Calculated properties

Crystal  Space group  System  Theory  Remark  Result  measured
Ni3Ga2Al2  I4/mmm  -  r2SCAN  -  bulk modulus 152 GPa  -
rhombohedral ordered Ni4Ga0.5Al0.5  R-3m  -  r2SCAN  -  energy of formation -0.3 eV per atom  -
tetragonal LiNb3O8  P-42_1m  -  the study of doping limits (r2SCAN, against HSE06's band edges)  -  n-type doping limit below the conduction-band bottom 0.21 eV  -
monoclinic GaSi3C3N  Pm  (010) surface  r2SCAN  -  surface energy 2.7 J/m²  -
Ta3In2C2  P63/mmc  -  r2SCAN  -  energy of formation -0.5 eV per atom  -
tetragonal MnF2  I4_1/amd  -  r2SCAN+U  -  energy of formation -2.9 eV per atom  MnF2 (P42/mnm): formation enthalpy -190 kcal/mol (298 K)
hexagonal Cr2V4N7  P-6m2  (10-17) surface  r2SCAN  -  surface energy 2.7 J/m²  -
tetragonal ThCu2Ge2  I4/mmm  (104) surface  r2SCAN  -  surface energy 1.1 J/m²  -
La3Lu2Ga3O12  Ia-3d  -  r2SCAN  -  shear modulus 68 GPa; Young's modulus 177 GPa  -
hexagonal Pd5Pb  P6/mmm  (21-31) surface  r2SCAN  perhaps lowered by a distortion  surface energy 0.9 J/m²  -
tetragonal Li2MgPd2  I4/mmm  -  r2SCAN  -  energy of formation -0.5 eV per atom  -
hexagonal Mn2Ni3Si  P6_3/mmc  (11-21) surface  r2SCAN  -  surface energy 2.3 J/m²  -
monoclinic Ta3Ir12Ge2  P2_1/m  -  r2SCAN  -  energy of formation -0.6 eV per atom  -
monoclinic Hg2Ta2O7  C2/c  -  HSE06  -  calculated band gap 2.7 eV  Hg2Ta2O7 (Fd-3m): band gap 1.8 eV
Sc6Al4N3  C2/m  -  r2SCAN  -  density 3.45 g/cm³; energy above competing phases 112 meV/atom; cohesive energy 5.25 eV/atom; states at Fermi level 0.42 per eV per atom  -
monoclinic Li4Mg2Mn2Sc3AlO12  C2  -  r2SCAN+U  -  shear modulus 95 GPa; Young's modulus 234 GPa  -
orthorhombic MgSb2S4  Pnma  Sn_Sb  derived from HSE06, and from the study of a defect (r2SCAN+rVV10, against HSE06's band edges)  -  distance of the dopant's acceptor level from the nearer band edge 0.74 eV  -
L21 Au2MnAl  -  -  r2SCAN  -  largest atomic moment 4.10 μB; magnetisation 0.75 T; size of the spin polarisation at Fermi level 31 %; lead of parallel spins over the best other order 5 meV per magnetic atom  saturation magnetisation 0.406 T (low temperature, T to 0 K)
tetragonal Ca2Zr10Bi2N5  I-4m2  He_i  r2SCAN  -  binding energy of one added He atom -0.87 eV; volume that one added He atom takes up 5.2 Å³; change of the cell's net moment with one He atom added 0.00 μB  -
rhombohedral Mg12Pt9Zn4  R-3m  -  r2SCAN  -  calculated band gap 0.0 eV  -
cubic Co3CuGa4  Im-3m  (110) surface  r2SCAN  on the CoCuGa2 side of (110), nearest to Co  barrier to splitting gaseous H2 in r2SCAN 0.02 eV; barrier to splitting adsorbed H2 in r2SCAN 0.09 eV; transition-state energy for splitting H2 in r2SCAN -0.26 eV; energy of H2's fragments side by side in r2SCAN -0.28 eV  -
orthorhombic CuBS2  Pca2_1  H_i  r2SCAN+rVV10, against HSE06's band edges  -  defect's deepest level, from the nearer band edge 1.04 eV; defect's donor level, below the conduction-band bottom 2.05 eV; defect's acceptor level, above the valence-band top 1.04 eV  -
orthorhombic Mg4As2O  Pnma  -  r2SCAN+rVV10  -  net moment 0.0 μB per atom  -
monoclinic Cs3Y2I9  C2/c  -  PBEsol, at the excited state's structure  -  depth of Ce³⁺'s 5d level below the conduction band 0.96 eV  -
orthorhombic PdGe2  Cmce  -  PBEsol  -  energy of formation -0.3 eV per atom  -
orthorhombic AgSbO3  Pnn2  -  r2SCANh  -  volume 14 Å³ per atom  AgSbO3 (Fd-3m): volume 13.44 Å³/atom (298 K, diffraction)
tetragonal YbNi2As2  P4/nmm  (101) surface, without spin polarization  r2SCAN  -  surface energy 1.0 J/m²  -
orthorhombic Sc2Hf2ZrGe3  Cmcm  (312) surface  r2SCAN  -  surface energy 1.6 J/m²  -
Na3BO3  P63/m  -  G₀W₀@r2SCAN  -  calculated least direct gap by G0W0 with spin-orbit coupling 6.07 eV; calculated excess of the least direct gap over the band gap by G0W0 with spin-orbit coupling 0.00 eV  -
hexagonal Hf15MoC16  P6_3/mmc  -  r2SCAN  -  density 12.49 g/cm³; energy above competing phases 6 meV/atom; cohesive energy 7.99 eV/atom; states at Fermi level 0.10 per eV per atom  -
monoclinic CaSc7In8HTe16  Cm  without spin polarization  r2SCAN+rVV10  -  calculated band gap 0.0 eV  -
Pb2Hf5N4  P-3m1  -  r2SCAN+rVV10  -  volume 16 Å³ per atom  -